DFT results

At the mBEEF level, V₂CSb (P6₃/mmc) shows a volume of 13.2 Å³ per atom.
According to r2SCAN, MgZn3S2Te2 (Pm) has a volume of 24.7 Å³ per atom.
At the LDA level, Ti₃W₂ (R3̄m) shows a volume of 15.5 Å³ per atom.
At the PBEsol level, Cu₂MgSiS₄ (I4̄2m) shows a volume of 18.3 Å³ per atom. As measured, Cu2MgSiS4 (Pmn21) has a volume of 18.83 Å³/atom (293 K, diffraction).
According to SCAN, Ni₂AuIn (P4/mmm) has a volume of 14.0 Å³ per atom.
At the PET-OMat-S (machine-learned potential) level, Sn₂SiC (P3m1) shows a volume of 22.1 Å³ per atom.
According to r2SCAN, Y3Ru2Cu (P4/mmm) has a volume of 20.0 Å³ per atom.
At the r2SCAN level, CuAu2SbSe4 (I-4) shows a volume of 25.4 Å³ per atom.
According to PET-OMat-S (machine-learned potential), zinc-blende CdS (F4̄3m) (ε_biax = -1% in the (110) plane) has a volume of 25.9 Å³ per atom. Experimentally, unstrained CdS (F-43m) has a volume of 24.81 Å³/atom (diffraction).
At the r2SCAN level, wurtzite InAs (P63mc) shows a volume of 28.5 Å³ per atom. In the lab, InAs (F-43m) shows a volume of 27.79 Å³/atom (diffraction).
At the PBEsol level, Zn4STe3 (C2/m) shows a volume of 21.1 Å³ per atom.
According to SevenNet-0 (machine-learned potential), Ba₃SrAg₄Se₆ (Cm) has a volume of 28.6 Å³ per atom.